A-type praseodymium sesquioxide by DFT-PBE → volume 16.1 Å³/atom; vs observed: Pr2O3 (P321): volume 15.40 Å³/atom (diffraction)